- Si3Ge6C [#160], ε_[0001] = +1%, uniaxial: r2SCAN near-Fermi-level density of states (DOS, window half-width ≈ 0.2 eV) 0.052 states/eV per atom, total energy per atom referenced to zero strain 1.127 meV per atom, uniaxial stress (+ tensile, − compressive) 1.891 GPa
- TiPtNi2Al4 [#160]: PBEsol near-Fermi-level density of states (DOS, window half-width ≈ 0.2 eV) 0.653 states/eV per atom
- CaCu [#194], fixed SrCu cell: PBEsol+SOC near-Fermi-level density of states (DOS, window half-width ≈ 0.2 eV) 0.618 states/eV per atom
- Ti4C3Sn [R-3m]: r2SCAN near-Fermi-level density of states (DOS, window half-width ≈ 0.2 eV) 0.393 states/eV per atom
- TaFe4Au [F-43m]: TM near-Fermi-level density of states (DOS, window half-width ≈ 0.2 eV) 0.700 states/eV per atom, DOS spin polarization near E_F -26.31 %, maximum local spin moment 1.766 μB
- HfV2CrC4 [#160]: PBEsol near-Fermi-level density of states (DOS, window half-width ≈ 0.2 eV) 0.565 states/eV per atom, DOS spin polarization near E_F 16.35 %, maximum local spin moment 1.109 μB
- NiPd2CuSn2 [#71]: PBEsol near-Fermi-level density of states (DOS, window half-width ≈ 0.2 eV) 0.517 states/eV per atom
- cubic Laves phase NbCo2, ε_[001] = +1.5%, uniaxial: PBEsol near-Fermi-level density of states (DOS, window half-width ≈ 0.2 eV) 1.569 states/eV per atom, total energy per atom referenced to zero strain 2.392 meV per atom, uniaxial stress (+ tensile, − compressive) 4.084 GPa
- PbGeSi [P-3m1]: r2SCAN (remark: doubtful) near-Fermi-level density of states (DOS, window half-width ≈ 0.2 eV) 0.476 states/eV per atom
- B19 WIr [#51], ε_[001] = +2.4%, uniaxial: r²SCAN+D3(BJ) near-Fermi-level density of states (DOS, window half-width ≈ 0.2 eV) 0.639 states/eV per atom, total energy per atom referenced to zero strain 13.17 meV per atom, uniaxial stress (+ tensile, − compressive) 11.94 GPa
- PtAu5 [#12]: optPBE-vdW near-Fermi-level density of states (DOS, window half-width ≈ 0.2 eV) 0.335 states/eV per atom
- CuIn5 [#123]: HSE06 (remark: doubtful) near-Fermi-level density of states (DOS, window half-width ≈ 0.2 eV) 0.386 states/eV per atom
- Sr2Zn4Ga3Sn [#115], -1.2% (110) biaxial strain: optPBE-vdW near-Fermi-level density of states (DOS, window half-width ≈ 0.2 eV) 0.361 states/eV per atom
- WAu4 [#87]: MGGAC near-Fermi-level density of states (DOS, window half-width ≈ 0.2 eV) 0.913 states/eV per atom
- Mg2La2Sb2N [#139]: PBEsol near-Fermi-level density of states (DOS, window half-width ≈ 0.2 eV) 0.348 states/eV per atom, G_Hill 39.92 GPa, E_Hill 99.64 GPa, elastic constant C11 114.9 GPa, elastic constant C12 60.84 GPa, elastic constant C13 24.70 GPa
- Cu2Te2Se [C2/m]: HSE06 near-Fermi-level density of states (DOS, window half-width ≈ 0.2 eV) 0.414 states/eV per atom
- InAl2BP4 [Imm2]: PBEsol near-Fermi-level density of states (DOS, window half-width ≈ 0.2 eV) 0.482 states/eV per atom
- Lu2InGa [#123]: HSE06 (remark: doubtful) near-Fermi-level density of states (DOS, window half-width ≈ 0.2 eV) 0.405 states/eV per atom, average band velocity magnitude at E_F 5.862 10⁵ m/s
- B19 TiAu martensite, ε_[010] = -0.75%, uniaxial: r2SCAN near-Fermi-level density of states (DOS, window half-width ≈ 0.2 eV) 0.750 states/eV per atom, average band velocity magnitude at E_F 3.643 10⁵ m/s, DOS spin polarization near E_F 8.33 %, maximum local spin moment 0.894 μB, total energy per atom referenced to zero strain 0.357 meV per atom, uniaxial stress (+ tensile, − compressive) -0.718 GPa [experimental value: unstrained TiAu (orthorhombic Pmma): ordered moment 0.15 μB (for Ti, neutron diffraction)]
- Sr2ZrTaO6 [#225]: r2SCAN near-Fermi-level density of states (DOS, window half-width ≈ 0.2 eV) 0.192 states/eV per atom
- ZrPdGe [#186]: LDA near-Fermi-level density of states (DOS, window half-width ≈ 0.2 eV) 0.289 states/eV per atom
- WPt4 [#87]: rSCAN near-Fermi-level density of states (DOS, window half-width ≈ 0.2 eV) 0.801 states/eV per atom
- Ni7GaAs2 [I4/mmm]: r2SCAN near-Fermi-level density of states (DOS, window half-width ≈ 0.2 eV) 0.439 states/eV per atom
- Zn3Al4Ga [#166], sheared by +1.2% between the [1-100] and [11-20] axes: HSE06 near-Fermi-level density of states (DOS, window half-width ≈ 0.2 eV) 0.266 states/eV per atom
- Mn2Ga2Si [#164], -2% (0001) biaxial strain: MGGAC near-Fermi-level density of states (DOS, window half-width ≈ 0.2 eV) 0.419 states/eV per atom, DOS spin polarization near E_F -27.15 %, maximum local spin moment 2.444 μB
- YLu2Au3 [#123], fixed YSc2Au3 cell: r2SCAN near-Fermi-level density of states (DOS, window half-width ≈ 0.2 eV) 0.460 states/eV per atom
- TiMnIrPt [Pmmm]: r2SCAN near-Fermi-level density of states (DOS, window half-width ≈ 0.2 eV) 0.419 states/eV per atom, average band velocity magnitude at E_F 4.445 10⁵ m/s, DOS spin polarization near E_F -62.94 %, maximum local spin moment 3.875 μB
- Ti2Co3Al3 [#99]: GAM near-Fermi-level density of states (DOS, window half-width ≈ 0.2 eV) 0.637 states/eV per atom
- GdCuO3 [#167]: WC near-Fermi-level density of states (DOS, window half-width ≈ 0.2 eV) 0.248 states/eV per atom, DOS spin polarization near E_F -1.73 %, maximum local spin moment 6.899 μB
- UFe4Al [F-43m]: PBEsol (remark: doubtful) near-Fermi-level density of states (DOS, window half-width ≈ 0.2 eV) 1.737 states/eV per atom, DOS spin polarization near E_F -57.19 %, maximum local spin moment 1.397 μB
- ZrNbGa [#139], +3% uniaxial deformation along [110], cell otherwise fixed: r2SCAN near-Fermi-level density of states (DOS, window half-width ≈ 0.2 eV) 0.849 states/eV per atom, total energy per atom referenced to zero strain 13.22 meV per atom, uniaxial stress (+ tensile, − compressive) 7.591 GPa
- DyCu2Si2 [I4/mmm]: PBEsol+SOC (remark: doubtful) near-Fermi-level density of states (DOS, window half-width ≈ 0.2 eV) 1.587 states/eV per atom